Crystal  Space group  Case  Method  Result  experiment
CSi3  P3m1  (11-20) surface, 10.1 Å film  LDA  N(E) within ~0.2 eV of EF 0.181 states/eV per atom  -
BaTiO3  Pm  -  SCAN  theoretical width of the largest electronic gap close to EF 2.487 eV; theoretical energy gap between occupied and unoccupied states 2.487 eV  BaTiO3 (P4mm): band gap = 3.2 eV